Task: estimate the r2SCAN result for ordered Sn0.25Ge0.5Si0.25O2 (#44).
Answer: lattice parameter a 6.238 Å, cell parameter along the b axis 6.356 Å and cell parameter along the c axis 5.834 Å

Q: What does PBE give for copper (Cu) (#225)?
A: The lattice parameter a is 3.625 Å, the density is 8.860 g/cc, the average nearest-neighbor distance ⟨d_NN⟩ is 2.563 Å and the mean separation ⟨d⟩ between copper and its 12 closest neighbors is 2.563 Å.
When Cu (Fm-3m) is measured, a = 3.61 Å (fcc, 298 K) and the density is 8940 kg/m³ (annealed).

Q: What does LDA give for δ-AuSn (#194)?
A: The lattice parameter a is 4.299 Å and the cell parameter along the c axis is 5.505 Å.
Experiment gives it a = 4.323, c = 5.523 Å (NiAs (B8) type, powder, X-ray diffraction).

Task: estimate the PBEsol result for ZrCuSiP (#129).
Answer: lattice parameter a 3.563 Å, cell parameter along the c axis 9.359 Å, density 5.977 g/cc, average nearest-neighbor distance ⟨d_NN⟩ 2.501 Å and shortest interatomic distance d_min 2.404 Å
Experiment gives it a = 3.567, c = 9.446 Å.

Q: What does PBE give for murdochite-type Ni6MnO8 (remark: not the ground state)?
A: The lattice parameter a is 8.394 Å.
In experiments on it, a = 8.312 Å.

Task: estimate the PBE result for TiPtNi2Si4 (Pm).
Answer: lattice parameter a 5.426 Å, cell parameter along the b axis 3.458 Å and cell parameter along the c axis 6.038 Å

Q: What does PBEsol give for C49 titanium disilicide?
A: The lattice parameter a is 3.517 Å, the cell parameter along the b axis is 13.35 Å, the cell parameter along the c axis is 3.555 Å, the density is 4.142 g/cc, the average nearest-neighbor distance ⟨d_NN⟩ is 2.485 Å and the shortest interatomic distance d_min is 2.392 Å.
When TiSi2 (Cmcm) is measured, the density is 3.85 g/cm³ (C49, X-ray). When TiSi2 (Cmcm) is measured, a = 3.55, b = 13.49, c = 3.55 Å (film, X-ray diffraction, on the paper's own axes).

Task: estimate the PBEsol result for Ti2HgSn (#47).
Answer: lattice parameter a 2.988 Å, cell parameter along the b axis 4.136 Å, cell parameter along the c axis 5.887 Å, density 9.472 g/cc, average nearest-neighbor distance ⟨d_NN⟩ 2.934 Å and shortest interatomic distance d_min 2.926 Å

Q: What does PBE give for substitutional Cd on the Ga site in InGaO3 (#148) (1 of 8 replaced)?
A: The lattice parameter a is 5.355 Å, the cell parameter along the c axis is 14.36 Å, the average nearest-neighbor distance at the 6-coordinate dopant site is 2.252 Å and the relative change in volume per atom is 2.221 %.

Task: estimate the PBE+D3(BJ) result for substitutional Bi on the Te site in ordered InTe0.25Se0.25S0.5 (#160) (1 of 4 replaced).
Answer: lattice parameter a 4.000 Å, cell parameter along the c axis 50.09 Å, average nearest-neighbor distance at the 3-coordinate dopant site 2.923 Å and relative change in volume per atom -0.387 %

Q: What does PBEsol give for substitutional Te on the S site (site 1 of 5) in Cd4Hg2S5Se (#8) (1 of 15 replaced)?
A: The lattice parameter a is 15.45 Å, the cell parameter along the b axis is 4.190 Å, the cell parameter along the c axis is 9.966 Å, the average nearest-neighbor distance at the 4-coordinate dopant site is 2.758 Å and the relative change in volume per atom is 1.804 %.

Q: What does PBEsol give for substitutional B on the C site (site 2 of 2) in Si3CGe2 (#8) (25% B-doped)?
A: The lattice parameter a is 12.26 Å, the cell parameter along the b axis is 3.582 Å, the cell parameter along the c axis is 10.42 Å, the average nearest-neighbor distance at the 4-coordinate dopant site is 2.063 Å and the relative change in volume per atom is 1.029 %.

Task: estimate the PBE+D3(BJ) result for HfSSe (#156).
Answer: lattice parameter a 3.656 Å and cell parameter along the c axis 5.925 Å

Task: estimate the rev-vdW-DF2 result for MnZnBr4 (#10).
Answer: lattice parameter a 6.201 Å, cell parameter along the b axis 3.789 Å, cell parameter along the c axis 6.594 Å, density 4.715 g/cc, average nearest-neighbor distance ⟨d_NN⟩ 2.648 Å and lattice angle β of the conventional cell 90.03 deg

Task: estimate the PBE result for substitutional Sb on the Mg site (site 2 of 2) in ordered Mg2Ge0.5Si0.5O4 (#156) (1 of 8 replaced).
Answer: lattice parameter a 6.211 Å, cell parameter along the c axis 4.938 Å, average nearest-neighbor distance at the 6-coordinate dopant site 2.360 Å and relative change in volume per atom 6.512 %

Q: What does PBEsol give for substitutional Bi on the Cd site (site 2 of 2) in ordered Cd0.4Hg0.4Zn0.2Te (#8) (1 of 6 replaced)?
A: The lattice parameter a is 7.985 Å, the cell parameter along the b axis is 4.574 Å, the cell parameter along the c axis is 18.80 Å, the average nearest-neighbor distance at the 4-coordinate dopant site is 3.027 Å and the relative change in volume per atom is 2.520 %.